| crystal | symmetry | system | functional | result | experimental value |
|---|---|---|---|---|---|
| Heusler MnNi2Sb | Fm-3m | - | r²SCAN | density of states N(E) averaged over approximately EF ± 0.2 eV 0.493 states/eV per atom; average electron speed at the Fermi level 4.814 10⁵ m/s; degree of spin polarisation around EF -16.22 %; maximum spin magnetic moment on a single atom 3.960 Bohr magnetons | - |
| Si | C2/m | pressurized to 2 GPa | GGA-PBEsol | mean atomic volume 20.4 Å3/atom | Si (Fd-3m) at ambient pressure: volume 20.02 Å³/atom (diffraction) |